Calculated properties

ZnMg<sub>2</sub>Cl<sub>6</sub> in C2/m was studied in PBE+D3 (remark: doubtful: the cell isn't fully relaxed), where its atomic volume equals 22.2 Å³ per atom.
The (11-20) facet of CdPb<sub>3</sub>S<sub>4</sub> in R-3m (4.1-Å-thick slab) was studied in PBEsol, where its IP equals 5.01 eV.
diamond-cubic Ge in Fd-3m was studied in PBE (remark: doubtful), where its near-Fermi-level density of states (DOS, window half-width ≈ 0.2 eV) equals 0.026 states/eV per atom.
Within r2SCAN+D3(BJ), an atomically thin sheet of ZrHfS<sub>3</sub>Te in Cm (1 monolayer) is found to have an electron affinity χ of 5.06 eV.
A neutral Na vacancy (site 2 of 2) in beta-NaS in P63/mmc (32-atom cell, Na-rich) was studied in PBEsol, where its formation energy E<sub>f</sub> equals 2.32 eV.
A neutral magnesium vacancy (V<sub>Mg</sub>) (site 1 of 2) in Mg<sub>2</sub>GeSiO<sub>6</sub> in R3 (40-atom host supercell, chemical potentials taken from the elemental phases) was studied in SevenNet-0 (machine-learned potential), where its formation energy E<sub>f</sub> equals 7.27 eV.
The (11-20) facet of AlWN<sub>2</sub> in P3m1 (4.5-Å-thick slab) was studied in rSCAN, where its work function equals 3.34 eV.
An indium dopant on a zinc site (In_Zn) in Li₂Pd₄ZnSn in R3̄m (1 in 4) was studied in PBEsol, where its substitution energy equals -0.21 eV.
Within PBEsol, IrCo2Al in Immm is found to have a near-Fermi-level density of states (DOS, window half-width ≈ 0.2 eV) of 1.027 states/eV per atom, an average v<sub>F</sub> of 2.339 10⁵ m/s, a spin polarization P close to the Fermi level of -53.68 % and a largest atomic spin magnetic moment of 1.572 Bohr magnetons.
the In₂GaAlN₄(112̄0) surface in P3m1, no. 156 (8.4 Å film) was studied in PBE, where its γ<sub>surf</sub> equals 1.24 J m⁻².
Within rVV10, phosphorus at the selenium position (P<sub>Se</sub>) (site 2 of 7) in W<sub>4</sub>SSe<sub>7</sub> in Pm (1 out of 14) is found to have a theoretical largest energy gap near the Fermi level of 0.567 eV and a theoretical occupied-unoccupied gap of 0.000 eV.
Within PBE, the (010) surface of C54 TiGe2 in Fddd (6.4 Å film) is found to have a work function of 4.68 eV.
Within PBE+D3(BJ), a neutral aluminum vacancy (V<sub>Al</sub>) in Ag<sub>3</sub>Al in Pm-3m (32-site supercell) (remark: doubtful) is found to have a near-Fermi-level density of states (DOS, window half-width ≈ 0.4 eV) of 0.295 states/eV per atom.
An atomically thin sheet of Sb<sub>2</sub>SeTe<sub>2</sub> in R-3m (N = 3 layers) was studied in HSE06 (remark: doubtful), where its IP equals 4.76 eV.
Within PBE, In<sub>4</sub>NP<sub>2</sub>As in R3m is found to have an elastic stiffness constant C<sub>44</sub> of 25.30 GPa.
Within PBE, Ti<sub>2</sub>ZrN<sub>3</sub> in Immm is found to have a near-Fermi-level density of states (DOS, window half-width ≈ 0.2 eV) of 0.425 states/eV per atom.
The (100) facet of Al<sub>4</sub>CuRh in I422 (5.9-Å-thick slab) was studied in PBEsol, where its work function equals 4.19 eV.
SnPbSSe in R3m was studied in PBEsol, where its arithmetic mean of the Voigt and Reuss shear moduli equals 32.18 GPa, its VRH Young's modulus equals 81.29 GPa, its elastic stiffness constant C<sub>11</sub> equals 97.81 GPa, its elastic stiffness constant C<sub>12</sub> equals 29.29 GPa, its elastic stiffness constant C<sub>13</sub> equals 44.58 GPa and its elastic stiffness constant C<sub>33</sub> equals 82.57 GPa.
Within PET-OMat-S (machine-learned potential), NiP in Pbca is found to have an atomic volume of 12.7 Å³ per atom. In the lab, it shows a volume of 12.72 Å³/atom (diffraction).
YInGa4Al2N8 in Cm was studied in r2SCAN (remark: doubtful: it includes the strain energy of another functional's geometry), where its ΔE<sub>f</sub> equals -0.85 eV/atom.
Within PBE+D3(BJ), phosphorus at the selenium position (P<sub>Se</sub>) (site 4 of 4) in TaSSe in P3m1 (1 out of 12) (remark: doubtful) is found to have a near-Fermi-level density of states (DOS, window half-width ≈ 0.4 eV) of 0.647 states/eV per atom.
The (100) facet of In<sub>2</sub>PAs in Pmn2<sub>1</sub> (4.3-Å-thick slab) was studied in PBEsol, where its IP equals 5.25 eV.
The (11-20) facet of SnNiAuIn in P3m1 (4.2-Å-thick slab) was studied in PBE, where its ⟨d<sub>NN</sub>⟩ equals 2.585 Å, its film thickness (nucleus to nucleus) equals 3.163 Å and its min. internuclear distance equals 2.572 Å.
Within LDA, nisbite (NiSb<sub>2</sub>) is found to have a near-Fermi-level density of states (DOS, window half-width ≈ 0.2 eV) of 0.405 states/eV per atom.